First-principles data

When ZrTiGe2Te2 (P4mm) is calculated with PBEsol, the lattice constant a is 3.788 Å, the lattice constant c is 8.329 Å, the density is 7.495 g/cm³ and the mean distance to the nearest neighbour is 2.792 Å. We ran r2SCAN on InAl3P2SbAs (Amm2) (at 4.5 GPa) and found that its lattice constant a is 4.005 Å, its lattice constant b is 8.100 Å, its lattice constant c is 11.37 Å, its density is 4.092 g/cm³, its mean distance to the nearest neighbour is 2.423 Å and its shortest distance from In to its first shell of neighbours is 2.491 Å. We ran r2SCAN on Pd₂AgZn intermetallic (Fm3̄m) (external pressure of 12 GPa) and found that its lattice constant a is 6.082 Å, its density is 11.40 g/cm³, its mean distance to the nearest neighbour is 2.634 Å, its shortest distance from Pd to its first shell of neighbours is 2.634 Å, its longest distance from Pd to its first shell of neighbours is 2.634 Å and its change in volume is -6.537 %. We ran HSE06 on NaCdIrH6 (F-43m) (at 7.5 GPa) and found that its lattice constant a is 6.726 Å, its density is 7.285 g/cm³, its mean distance to the nearest neighbour is 1.813 Å, its shortest distance from Cd to its first shell of neighbours is 2.378 Å, its longest distance from Cd to its first shell of neighbours is 2.378 Å and its change in volume is -9.634 %. When CaRhN (P4/mmm) is calculated with r2SCAN, the lattice constant a is 3.587 Å, the lattice constant c is 3.749 Å, the density is 5.406 g/cm³, the mean distance to the nearest neighbour is 2.095 Å and the mean distance from Ca to its 4 nearest neighbours is 2.536 Å. When ferroelectric orthorhombic hafnium(IV) oxide ((001) plane strained biaxially by -3%) is calculated with r2SCAN, the lattice constant a is 5.089 Å, the lattice constant b is 4.880 Å, the lattice constant c is 5.161 Å, the density is 10.91 g/cm³, the mean distance to the nearest neighbour is 2.035 Å and the shortest distance from Hf to its first shell of neighbours is 2.003 Å. Measurements on unstrained HfO2 (tetragonal, P42/nmc) find a density of 10.01 g/cm³ (high-temperature phase). When LaGa₆Al intermetallic (P4/mmm) is calculated with r2SCAN, the lattice constant a is 4.669 Å, the lattice constant c is 7.331 Å, the density is 6.072 g/cm³ and the mean distance to the nearest neighbour is 2.655 Å. When IrAsTe (Pmn2₁) is calculated with r2SCAN, the lattice constant a is 3.939 Å, the lattice constant b is 5.067 Å, the lattice constant c is 6.210 Å, the density is 10.58 g/cm³, the mean distance to the nearest neighbour is 2.531 Å and the shortest distance from As to its first shell of neighbours is 2.486 Å. Experimentally, IrAsTe (pyrite-type derivative) has a density of 11.19 g/cm³ (298 K, X-ray density). We ran r2SCAN on ordered Ga₀.₂Al₀.₈P₀.₂Sb₀.₈ (R3m) ((0001) plane strained biaxially by +1%) and found that its lattice constant a is 4.307 Å, its lattice constant c is 52.02 Å, its density is 4.147 g/cm³, its mean distance to the nearest neighbour is 2.587 Å, its shortest distance from P to its first shell of neighbours is 2.379 Å and its longest distance from P to its first shell of neighbours is 2.567 Å. When MgHg6Te7 (R3m) is calculated with r2SCAN, the lattice constant a is 4.644 Å, the lattice constant c is 79.30 Å, the density is 7.134 g/cm³, the mean distance to the nearest neighbour is 2.836 Å, the shortest distance from Te to its first shell of neighbours is 2.808 Å and the longest distance from Te to its first shell of neighbours is 2.862 Å. We ran r2SCAN on cubic perovskite rubidium magnesium trichloride and found that its lattice constant a is 5.005 Å, its density is 2.862 g/cm³, its mean distance to the nearest neighbour is 2.710 Å, its shortest distance from Rb to its first shell of neighbours is 3.539 Å and its longest distance from Rb to its first shell of neighbours is 3.539 Å. Measurements on RbMgCl3 (6H, P63/mmc) find a density of 2.77 g/cm³ (single crystal). We ran r2SCAN on Na3Ag2AuF6 (C2/m) (+0.8% biaxial strain in the (001) plane) and found that its lattice constant a is 5.662 Å, its lattice constant b is 9.787 Å, its lattice constant c is 6.802 Å, its density is 5.457 g/cm³, its mean distance to the nearest neighbour is 2.091 Å and its shortest distance from Ag to its first shell of neighbours is 2.072 Å. When LaBi2Sb (C2/m) is calculated with PBEsol, the lattice constant a is 6.734 Å, the lattice constant b is 6.746 Å, the lattice constant c is 5.132 Å, the density is 9.667 g/cm³, the mean distance to the nearest neighbour is 3.367 Å and the mean distance from Sb to its 12 nearest neighbours is 3.458 Å. We ran r2SCAN on the strontium calcium oxide Sr₂CaO₃ (P3̄m1) ((0001) plane strained biaxially by +1%) and found that its lattice constant a is 3.605 Å, its lattice constant c is 8.706 Å, its density is 4.462 g/cm³, its mean distance to the nearest neighbour is 2.523 Å, its shortest distance from Ca to its first shell of neighbours is 2.478 Å and its longest distance from Ca to its first shell of neighbours is 2.478 Å. When V2MoO8 (Cmm2) (+1% uniaxial strain along [100]) is calculated with r2SCAN, the lattice constant a is 3.678 Å, the lattice constant b is 19.09 Å, the lattice constant c is 4.121 Å, the density is 3.741 g/cm³, the mean distance to the nearest neighbour is 1.723 Å and the shortest distance from Mo to its first shell of neighbours is 1.694 Å. Measurements on V2MoO8 (Cmm2) find a = 3.62, b = 19.4, c = 4.13 Å (diffraction, on the paper's own axes). When ordered W₀.₅Mo₀.₅Te₂ (R3m) is calculated with r2SCAN+rVV10, the lattice constant a is 3.544 Å, the lattice constant c is 42.79 Å, the density is 8.455 g/cm³ and the mean distance to the nearest neighbour is 2.722 Å. We ran r2SCAN+D3(BJ) on MoVSe4 (P-6m2) and found that its lattice constant a is 3.313 Å, its lattice constant c is 12.88 Å, its density is 6.279 g/cm³ and its mean distance to the nearest neighbour is 2.505 Å. When B3NP2 (Imm2) (+2.4% uniaxial strain along [001]) is calculated with r2SCAN, the lattice constant a is 2.998 Å, the lattice constant b is 8.995 Å, the lattice constant c is 4.346 Å, the density is 3.071 g/cm³, the mean distance to the nearest neighbour is 1.732 Å and the shortest distance from P to its first shell of neighbours is 1.935 Å. We ran r2SCAN on Sn₃Pb₃S₂Se₄ (C2) ((010) plane strained biaxially by -1%) and found that its lattice constant a is 7.314 Å, its lattice constant b is 13.10 Å, its lattice constant c is 7.311 Å, its density is 6.832 g/cm³, its mean distance to the nearest neighbour is 2.859 Å and its shortest distance from S to its first shell of neighbours is 2.735 Å. When Nb₃W₂Mo₂ intermetallic (R3̄m) is calculated with r2SCAN, the lattice constant a is 4.540 Å, the lattice constant c is 19.48 Å, the density is 12.01 g/cm³ and the mean distance to the nearest neighbour is 2.757 Å. When ordered Hf₀.₈Zr₀.₂S₁.₈Te₀.₂ (P3m1) (uniaxial [112̄0] strain of -1.5%) is calculated with r2SCAN+D3(BJ), the lattice constant a is 3.659 Å, the lattice constant c is 29.98 Å, the density is 5.887 g/cm³, the mean distance to the nearest neighbour is 2.558 Å, the shortest distance from Te to its first shell of neighbours is 2.862 Å and the longest distance from Te to its first shell of neighbours is 2.872 Å. We ran r2SCAN on MoGeO₂ (C2/m) ((010) plane strained biaxially by -2%) and found that its lattice constant a is 4.753 Å, its lattice constant b is 2.838 Å, its lattice constant c is 6.966 Å, its density is 7.280 g/cm³, its mean distance to the nearest neighbour is 2.063 Å and its shortest distance from Mo to its first shell of neighbours is 2.092 Å. When SrZnO2 (Pnma) (at 4 GPa) is calculated with HSE06, the lattice constant a is 5.757 Å, the lattice constant b is 3.302 Å, the lattice constant c is 11.19 Å, the density is 5.780 g/cm³, the mean distance to the nearest neighbour is 2.094 Å and the shortest distance from Zn to its first shell of neighbours is 1.936 Å. In experiments on SrZnO2 (Pnma), a = 5.84, b = 3.35, c = 11.37 Å (diffraction, on the paper's own axes). We ran r2SCAN on thortveitite-type indium digermanate ((001) plane strained biaxially by +0.5%) and found that its lattice constant a is 6.735 Å, its lattice constant b is 8.868 Å, its lattice constant c is 4.923 Å, its density is 5.638 g/cm³, its mean distance to the nearest neighbour is 1.816 Å and its shortest distance from In to its first shell of neighbours is 2.130 Å. In experiments on In2Ge2O7 (C2/m), a = 6.647, b = 8.773, c = 4.918 Å (300 K, X-ray diffraction, on the paper's own axes).